First-principles data

Within r2SCAN meta-GGA, Ba2MnO6Sr (space group Fm-3m, No. 225) is found to have a net magnetization of 0.1 μB/atom.
Hf3Fe (space group Pnma) was studied in MS0, where its density of states within about 0.4 eV of the Fermi energy equals 0.989 states/eV per atom and its E − E(Cmcm) equals 25.30 meV atom⁻¹.
Br5In2K3 (space group I4/mmm, No. 139) (-3.6% biaxial strain in the (100) plane) was studied in HSE06 hybrid DFT, where its calculated min. direct gap equals 2.123 eV.
Be2Cd3Se4Te (space group Imm2, No. 44) was studied in SevenNet-l3i5+D3(BJ) (machine-learned potential) (remark: without LO-TO splitting), where its maximum zone-center phonon frequency (no LO-TO splitting) equals 522 cm-1.
FeIn4Sc2Sn2 (space group I4/mmm, No. 139) was studied in HSE06 hybrid DFT, where its calculated band gap equals 0.0 eV.
Within HSE06 hybrid DFT, Co6PtNi (space group C2/m) (+2.4% uniaxial strain along [100]) is found to have a net magnetization of 1.7 μB/atom.
Measurements on WN (P-6m2) find a volume of 10.23 Å³/atom (diffraction). tungsten mononitride (WN) (space group P6_3mc, No. 186) (started as P63mc) was studied in DFT (PBEsol), where its mean atomic volume equals 10 Å^3/atom.
Within r2SCAN+rVV10, NiSb4Te7 (space group P-3m1, No. 164) is found to have a mean atomic volume of 30 Å^3/atom.
Li4SSe3Te4Y4 (space group Pm, No. 6) was studied in r2SCAN meta-GGA (remark: doubtful), where its electron band mass equals 1.02 m₀.
B2Ga2P3Sb (space group R3m, No. 160) (+1.5% biaxial strain in the (0001) plane) was studied in r2SCAN meta-GGA, where its calculated min. direct gap equals 0.599 eV.
Ga2IrMn2Ni3 (space group P-4m2, No. 115) was studied in HSE06 hybrid DFT, where its density of states within about 0.2 eV of the Fermi energy equals 0.196 states/eV per atom, its spin polarisation in the vicinity of the Fermi level equals -12.59 % and its largest local spin magnetic moment μ_spin equals 3.958 μB.
Within r2SCAN meta-GGA, AgAlPbS4 (space group C2, No. 5) is found to have a calculated min. direct gap of 0.166 eV.